Simulation summary

Within r²SCAN+U, Ag4WO5 (I-4) is found to have a formation enthalpy of -0.96 eV/atom.

NaCa2Lu2AsSe2S2 (C2/m) was studied in r²SCAN+rVV10, where its formation enthalpy equals -2.05 eV/atom.

Within DFT-HSE06, lutetium stannate (Lu2Sn2O7) (Imma) is found to have a formation enthalpy of -2.52 eV/atom.

Ti4CO2 (Cmmm) was studied in DFT-r2SCAN, where its formation enthalpy equals -1.93 eV/atom.

LaYO2(O2) (Cm) was studied in DFT-r2SCAN, where its formation enthalpy equals -3.16 eV/atom.

Mg2Ti3C2O3 (R-3m) was studied in DFT-r2SCAN, where its formation enthalpy equals -2.12 eV/atom.

Na2LiTaNb2O6 (R3m) was studied in DFT-r2SCAN, where its formation enthalpy equals -2.49 eV/atom.

Within DFT-r2SCAN, ScTiB4 (P6/mmm) is found to have a formation enthalpy of -1.01 eV/atom.

Within DFT-r2SCAN, BaMg(TeO3)2 (Pa-3) is found to have a formation enthalpy of -1.86 eV/atom.

Within optB86b-vdW, BS (P-3m1) is found to have a formation enthalpy of -0.46 eV/atom.

ordered Li2Mg2PtAuIn1.5Al0.5 (Cmm2) was studied in DFT-r2SCAN, where its formation enthalpy equals -0.62 eV/atom.

Rb2HfTe2F (P-3m1) was studied in r²SCAN+rVV10, where its formation enthalpy equals -1.66 eV/atom.

Experimentally, CuSbSe2 (Pnma) has a formation enthalpy of -98.4 kJ/mol (at 298 K, by electromotive force measurements). chalcostibite-type copper antimony diselenide was studied in r²SCAN+rVV10, where its formation enthalpy equals -0.16 eV/atom.

Within DFT-r2SCAN, Mn2BPN4 (I-4) is found to have a formation enthalpy of -0.74 eV/atom.

PdAu2Te6 (P-31m) was studied in r²SCAN+rVV10, where its formation enthalpy equals -0.16 eV/atom.

Within DFT-r2SCAN, CaIn4Se7 (C2) is found to have a formation enthalpy of -0.91 eV/atom.